{"formula": "CsKP3", "sg": "No. 69", "xc": "HSEsol", "formation energy [eV/atom]": -0.49}
{"formula": "K2LiGaAs2", "sg": "No. 72", "xc": "PBE", "formation energy [eV/atom]": -0.58}
{"formula": "Pm3Y2S4", "sg": "No. 164", "xc": "r2SCAN+rVV10", "density [g/cm³]": 5.68, "energy above competing phases [meV/atom]": 11, "states at Fermi level [per eV per atom]": 0.45}
{"formula": "Na8Li3Au5O8", "sg": "No. 6", "xc": "r2SCANh", "calculated least direct gap [eV]": 3.14, "density [g/cm³]": 5.68}
{"formula": "AgLuS2", "sg": "No. 109", "xc": "PBE", "formation energy [eV/atom]": -1.26}
{"formula": "Ti2NiIr", "sg": "No. 139", "xc": "r2SCAN", "formation energy [eV/atom]": -0.67}
{"formula": "magnesium thioaluminate", "sg": "No. 7", "xc": "r2SCAN", "volume [Å³/atom]": 22.2, "measured": "MgAl2S4 (Pnma): volume = 19.10 Å³/atom (diffraction)"}
{"formula": "tetrataenite (FeNi)", "case": "transition: Curie", "xc": "PBE linear response", "Curie-Weiss temperature by linear response [K]": 1391, "magnon bandwidth by linear response [meV]": 365}
{"formula": "Ag2VO4", "sg": "No. 2", "xc": "r2SCAN", "volume [Å³/atom]": 15.5}
{"formula": "TaNb2Br7", "sg": "No. 139", "case": "non-spin-polarized", "xc": "r2SCAN+D4", "calculated least direct gap [eV]": 0.28}
{"formula": "rhombohedral iron trifluoride", "case": "element: Fe", "xc": "r2SCAN", "range of the isomer shifts of ⁵⁷Fe's sites [mm/s]": 0.00, "quadrupole splitting of ⁵⁷Fe [mm/s]": 0.04}
{"formula": "chalcopyrite copper aluminium diselenide", "xc": "HSEsol", "calculated least direct gap [eV]": 2.29, "density [g/cm³]": 4.85, "energy above competing phases [meV/atom]": -80, "measured": "band gap = 2.65 eV (chalcopyrite, 110 K, direct), density = 4.7 g/cm³ (chalcopyrite)"}
{"formula": "NaMn2AsO", "sg": "P4mm", "xc": "r2SCAN", "density [g/cm³]": 4.14, "cohesive energy [eV/atom]": 3.69, "states at Fermi level [per eV per atom]": 0.016}
{"formula": "CrNiSb", "sg": "No. 216", "xc": "PBE", "volume [Å³/atom]": 17.1}
{"formula": "Ra2PbSn2S5", "sg": "No. 2", "xc": "r2SCAN+rVV10", "net magnetic moment [μB/atom]": 0.00}
{"formula": "HgPd2Se3", "sg": "P-3m1", "xc": "r2SCAN", "bulk modulus [GPa]": 59}
{"formula": "Cs3Sr2H7", "sg": "No. 139", "xc": "HSEsol", "calculated band gap [eV]": 3.61}
{"formula": "tungsten oxide tetrafluoride", "sg": "No. 2", "xc": "r2SCAN+D4", "lattice energy [kJ/mol]": 76.0}
{"formula": "Co2MnCrO6(OH)2", "sg": "No. 1", "xc": "r2SCAN", "formation energy [eV/atom]": -1.57}
{"formula": "RbCuNiF6", "sg": "No. 74", "xc": "a test of r2SCAN's magnetic order (no splitting calculated)", "mean altermagnetic splitting in HSE06 [eV]": 0.000}
{"formula": "LiMnMo2O8", "sg": "No. 12", "xc": "r2SCAN+U", "volume [Å³/atom]": 13.0}
{"formula": "NiRuGa2", "sg": "No. 225", "xc": "r2SCAN", "volume [Å³/atom]": 12.8}
{"formula": "Mn2GaS4", "sg": "No. 227", "xc": "r2SCAN", "calculated band gap [eV]": 0.00}
{"formula": "CsTaS3", "sg": "No. 62", "xc": "r2SCAN+rVV10", "density [g/cm³]": 4.73, "energy above competing phases [meV/atom]": -44, "cohesive energy [eV/atom]": 5.04}
{"formula": "rhombohedral Gd2Fe17", "xc": "PBE", "largest atomic moment [μB]": 7.19, "magnetisation [T]": 1.10, "size of the spin polarisation at Fermi level [%]": 10, "lead of parallel spins over the best other order [meV per magnetic atom]": -31, "measured": "saturation magnetisation = 1.02 T (Th2Zn17 type, 4.2 K)"}
{"formula": "CoRu2O6", "sg": "No. 162", "xc": "r2SCAN+U+rVV10", "net magnetic moment [μB/atom]": 0.33}
{"formula": "Ba4Sb2O", "sg": "No. 107", "xc": "r2SCAN+rVV10", "density [g/cm³]": 5.33, "energy above competing phases [meV/atom]": -66, "cohesive energy [eV/atom]": 4.29}
{"formula": "cubic perovskite TlMnCl3", "sg": "Pm-3m", "xc": "r2SCAN+U", "density [g/cm³]": 4.78, "measured": "TlMnCl3 (phase not stated): density = 4.76 g/cm³ (immersion in toluene)"}
{"formula": "baddeleyite-type titania", "xc": "r2SCAN+rVV10", "net magnetic moment [μB/atom]": 0.00}
{"formula": "NdTaN2", "sg": "No. 194", "xc": "PBE", "bulk modulus [GPa]": 227}
{"formula": "Li6Mn2O5", "sg": "P-1", "xc": "r2SCAN", "net magnetic moment [μB/atom]": 0.00}
{"formula": "UMoC2", "sg": "No. 62", "case": "species: ice, start: crystal", "xc": "PBE", "energy given off in reacting with ice [eV per molecule]": 1.87, "mass that the first step takes up from ice [%]": 10.1}